compound & symmetry & case & functional & remark & result & measured \\
\hline
AlMgZn$_{2}$Y$_{4}$ & P4/mmm & SL with (m, n) = (2, 2) & DFT-r2SCAN & - & density of states within about 0.4 eV of the Fermi level 0.692 states/eV per atom & - \\
2H-TaS$_{2}$ & - & - & DFT (LDA) & doubtful: it includes the strain energy of another functional's geometry & energy of formation -1.21 eV/atom & formation enthalpy -354 kJ/mol (powder, Kubaschewski's thermochemical tables) \\
Al$_{4}$Y$_{6}$CdMg & P4/mmm & SL with (m, n) = (1, 1) & PET-OMat-S (machine-learned potential) & - & elastic constant C44 57.47 GPa; Poisson's ratio (Hill average) 0.277; longitudinal speed of sound in a polycrystal 4.688 km/s; transverse speed of sound in a polycrystal 2.602 km/s; elastic Debye temperature 297.0 K & - \\
Hf$_{2}$Ge & I4/mcm & - & AM05 & - & volume 18.8 Å³/atom & - \\
marcasite-type RuN$_{2}$ & - & - & mBEEF & - & density of states within about 0.4 eV of the Fermi level 0.407 states/eV per atom & - \\
Ag$_{2}$PdSe & Cmcm & - & DFT-HSE06 & - & theoretical band gap 0.00 eV & - \\
TaMoRu2Si2 & Pmm2 & 2 + 2 superlattice & DFT-HSE06 & doubtful: it includes the strain energy of another functional's geometry & energy of formation -0.54 eV/atom & - \\
SnAt$_{2}$ & - & 2D sheet, two monolayers stacked with a 180° twist, astatine above astatine & DFT (LDA) & - & ionization energy 5.38 eV & - \\